With r²SCAN+rVV10, we obtain for Na3Mn2BiO6 [No. 12] (under 15 GPa pressure) a largest single-site spin moment (m_max) of 3.591 μB.
Calculations on TiWAl10 [No. 149] (biaxial ε∥ = +1.5%, (0001) plane) with HSE06 (remark: doubtful) yield a largest single-site spin moment (m_max) of 0.853 μB.
Calculations on NiO [No. 225] (AFM, alternating (111) planes) with LDA yield a largest single-site spin moment (m_max) of 1.087 μB. Experimentally, NiO (rhombohedrally distorted rocksalt, antiferromagnetic, Fm-3m) has an ordered moment of 1.9 μB (for Ni, 7.7 K, neutron powder diffraction).
With r2SCAN, we obtain for Co2PdCu2 [No. 12] (up-up-down spin configuration) a largest single-site spin moment (m_max) of 1.902 μB and a relative energy vs. the run started with all spins parallel of 152.4 meV per Co atom.
With HSE06, we obtain for ScCrO4 [No. 141] (I41/amd before relaxation) a largest single-site spin moment (m_max) of 1.001 μB.
With r²SCAN+rVV10, we obtain for ScInGaTiO6 [No. 146] (using the ScInGaCrO6 cell parameters) a largest single-site spin moment (m_max) of 0.725 μB.
With mBJ, we obtain for CuS2O7 [No. 2] (under 9 GPa pressure) a largest single-site spin moment (m_max) of 0.867 μB.
With HSE06, we obtain for Ta3MoO8 [No. 139] a largest single-site spin moment (m_max) of 1.543 μB.
Calculations on Gd2Cr15Fe2 [No. 166] with PBE+U yield a largest single-site spin moment (m_max) of 6.930 μB.
With HSE06, we obtain for CdI2-type FeBr2 [No. 164] (up-up-down spin configuration) a largest single-site spin moment (m_max) of 3.684 μB. Experiment gives FeBr2 (CdI2-type, P-3m1) an ordered moment of 4.4 μB (for Fe).
Calculations on CdMoF6 [No. 148] (biaxial ε∥ = -0.8%, (0001) plane) with r2SCAN yield a largest single-site spin moment (m_max) of 1.281 μB.
With r2SCAN, we obtain for paramelaconite (Cu4O3) (biaxial ε∥ = -2.4%, (110) plane) a largest single-site spin moment (m_max) of 0.621 μB, a strain energy of 4.816 meV/atom and a mean biaxial stress (tension positive) of -2.662 GPa. When Cu4O3 (I41/amd) is measured, the ordered moment is 0.46 μB (for Cu, on Cu²⁺, the only magnetic site, by neutron diffraction, on a natural single crystal).
Calculations on BaCeCo2O6 [P4/mmm] with rev-vdW-DF2 (remark: doubtful) yield a largest single-site spin moment (m_max) of 0.815 μB.
With HSE12, we obtain for CsCoBr3 [No. 221] (remark: not the ground state) a largest single-site spin moment (m_max) of 2.738 μB.
Calculations on C8H5NiS5 [No. 4] (under 6 GPa pressure) with r²SCAN+D3(BJ) yield a largest single-site spin moment (m_max) of 0.449 μB.
Calculations on BaTi2InO6 [No. 8] (using the BaTi2AlO6 cell parameters) with r2SCAN yield a largest single-site spin moment (m_max) of 0.731 μB.